DFT results

KVCl6 (space group F-43m) was studied in r²SCAN, where its volume equals 28.2 Å³/atom.

Within LDA, Sn3Te4 (space group R-3m) is found to have a density of states within about 0.2 eV of the Fermi level of 0.292 states/eV per atom.

Within SevenNet-0 (machine-learned potential), YInTeSe (space group R3m) is found to have a bulk modulus of 33 GPa.

Within MACE-MPA-0+D3(BJ) (machine-learned potential), C4H5NO4Se (space group P-1) is found to have a formation energy of -0.46 eV/atom.

Within HSE06, calcium ferrite-type CaAl2O4 (at 16 GPa) is found to have a mean electron effective mass of 0.77 m_e.

Within r²SCAN+rVV10, orthorhombic GeS (space group Pnma) (+3.6% shear strain between [010] and [001]) is found to have a mean distance to the nearest neighbour of 2.409 Å, a shortest distance from S to its first shell of neighbours of 2.409 Å and a longest distance from S to its first shell of neighbours of 2.436 Å.

Within PBEsol, YAu2Al2 (space group I4/mmm) is found to have a density of states within about 0.2 eV of the Fermi level of 0.520 states/eV per atom.

Within LDA, NaAg3ZrSe2S2 (space group Cmm2) is found to have a formation energy of -0.74 eV/atom.

Within PBEsol, Rb4SnPb3Br12 (space group I4/m) is found to have a mean electron effective mass of 0.20 m_e.

C16H24Cl2N2O4 (space group P-1) was studied in rVV10, where its volume equals 8.5 Å³/atom. In experiments on it, the volume is 8.71 Å³/atom (100 K, diffraction).

Within PBEsol+DMFT, Cu4As6N12O (space group I-43m) is found to have a largest lasting moment of a d shell in the paramagnet of 0.920 μB and a largest instantaneous moment of a d shell of 0.971 μB.

Si3CSe8 (space group C2) was studied in HSE06, where its mean electron effective mass equals 0.84 m_e.

LuYTl6 (space group P4/mmm) (+3% shear strain between [100] and [001]) was studied in r²SCAN, where its computed band gap equals 0.00 eV.

Within r²SCAN, Nb8Re (space group I4/mmm) is found to have a density of states within about 0.2 eV of the Fermi level of 1.118 states/eV per atom, a shear modulus (Hill average) of 25.68 GPa, a Young's modulus (Hill average) of 73.74 GPa, an elastic constant C11 of 275.9 GPa, an elastic constant C12 of 134.0 GPa and an elastic constant C13 of 157.7 GPa.

Within optB88-vdW, HfTaSeTe3 (space group Pm) is found to have a density of states within about 0.2 eV of the Fermi level of 0.469 states/eV per atom.

Within r²SCAN, Mn2SeTe (space group Pmmn) (+3% biaxial strain in the (001) plane) (remark: not the ground state) is found to have a volume of 23.8 Å³/atom.